At the rev-vdW-DF2 level, 6R-TaS2 (space group R3m) (-2.4% uniaxial strain along [1-100]) shows a volume per atom of 19 Å³/atom. In experiments on unstrained TaS2 (Fmm2), the volume is 35.06 Å³/atom (diffraction).
At the r2SCAN meta-GGA level, V4AlB5 (space group Amm2) (at 3 GPa) shows a volume per atom of 9 Å³/atom.